DFT (r2SCAN) run on MgLa₂ZrO₆ (space group R3̄), +1.5% biaxial strain in the (0001) plane, other dimensions held finished: hole effective mass mh* harmonically averaged over directions = 1.156 m_0, median energy of optical excitations = 8.645 eV, strain energy = 6.820 meV per atom, mean in-plane stress (negative in compression) = 5.711 GPa
rSCAN run on ordered GeS₀.₂₅Te₀.₇₅ (space group R3m) (remark: doubtful: the gap is so narrow that the bands may be inverted) finished: hole effective mass mh* harmonically averaged over directions = 0.081 m_0
rev-vdW-DF2 run on 3R-MoS₂, +4.5% shear strain between [1-100] and [0001] finished: hole effective mass mh* harmonically averaged over directions = 0.750 m_0, strain energy = 2.368 meV per atom, shearing stress = 1.004 GPa; vs measured: unstrained MoS2 (2H, P63/mmc): hole mass = 0.8 m_e (in the basal plane, 20 K, ARPES)
DFT-LDA run on Sr₂ZnH₆ (space group P3̄m1) finished: hole effective mass mh* harmonically averaged over directions = 0.342 m_0
DFT (r2SCAN) run on Zn₄GaAlO₇ (space group P6₃/mmc) finished: hole effective mass mh* harmonically averaged over directions = 1.072 m_0
DFT (PBEsol) run on K₂PdHg₂Cl₈ (space group C2/m), +1.5% biaxial strain in the (100) plane finished: hole effective mass mh* harmonically averaged over directions = 2.674 m_0, strain energy = 0.578 meV per atom, mean in-plane stress (negative in compression) = 0.328 GPa
PBEsol+D3 run on CaZnAs (space group C2/m) finished: hole effective mass mh* harmonically averaged over directions = 0.727 m_0, G_VRH = 28.44 GPa, E_VRH = 74.35 GPa, Poisson's ratio (Hill) = 0.307, aggregate compressional wave velocity VP = 4.675 km/s
DFT (PBEsol) run on ullmannite-type IrBiS, -3.6% uniaxial strain along [001], other dimensions held (remark: doubtful) finished: hole effective mass mh* harmonically averaged over directions = 0.390 m_0
DFT (PBEsol) run on wurtzite MgTe (space group P6₃mc), +5.4% shear strain between [1-100] and [11-20] finished: hole effective mass mh* harmonically averaged over directions = 0.497 m_0, strain energy = 3.301 meV per atom, shearing stress = 0.587 GPa
DFT (PBEsol) run on ZnO, +1.5% shear strain between [11-20] and [1-100] finished: hole effective mass mh* harmonically averaged over directions = 0.443 m_0, strain energy = 0.312 meV per atom, shearing stress = 0.574 GPa; vs measured: unstrained ZnO (wurtzite, P63mc): hole mass = 0.59 m_e (single value)
r²SCAN+D3(BJ)-ATM run on CAl₄Cl₆O (space group R3m), at 1 GPa (remark: doubtful) finished: hole effective mass mh* harmonically averaged over directions = 1.540 m_0
DFT-LDA run on H₆SeSBr₂ (space group R3m), -1% biaxial strain in the (0001) plane finished: hole effective mass mh* harmonically averaged over directions = 0.765 m_0
DFT (PBEsol) run on Mg₂SnO₄ (space group C2/m), -0.75% uniaxial strain along [100] (remark: doubtful) finished: hole effective mass mh* harmonically averaged over directions = 3.097 m_0
SCAN run on PbSbAsO₆ (space group P312) finished: hole effective mass mh* harmonically averaged over directions = 0.634 m_0
rVV10 run on C₂₆H₈Br₂F₁₄N₂O₄ (space group P1̄), at 1 GPa (remark: doubtful) finished: hole effective mass mh* harmonically averaged over directions = 4.709 m_0
PBEsol+D3 run on Mg4Se2I3Br (space group Cm) finished: hole effective mass mh* harmonically averaged over directions = 0.525 m_0
DFT (r2SCAN) run on Cd₂Zn₃Te₂O₃ (space group P1) finished: hole effective mass mh* harmonically averaged over directions = 0.889 m_0
vdW-DF run on HfPd2O6 (space group P-31m) finished: hole effective mass mh* harmonically averaged over directions = 1.593 m_0, G_VRH = 86.40 GPa, E_VRH = 223.5 GPa, elastic tensor component C11 = 304.3 GPa, elastic tensor component C12 = 133.1 GPa
rev-vdW-DF2 run on YOBr (space group P4/nmm) finished: hole effective mass mh* harmonically averaged over directions = 0.976 m_0
DFT (r2SCAN) run on KLiSn₄Cl₁₀ (space group I422) (remark: doubtful) finished: hole effective mass mh* harmonically averaged over directions = 1.248 m_0
DFT-LDA run on CaF2 (space group Fm-3m) finished: hole effective mass mh* harmonically averaged over directions = 1.815 m_0
vdW-DF-cx run on SrMoS4 (space group I41/amd), +1.5% biaxial strain in the (001) plane finished: hole effective mass mh* harmonically averaged over directions = 2.054 m_0
DFT (PBEsol) run on 2H-SrNiO₃, at 6 GPa finished: hole effective mass mh* harmonically averaged over directions = 3.130 m_0, median energy of optical excitations = 3.015 eV
DFT (PBEsol) run on AgTlGeF₆ (space group F4̄3m), on the lattice of NaTlGeF6 (remark: doubtful) finished: hole effective mass mh* harmonically averaged over directions = 2.323 m_0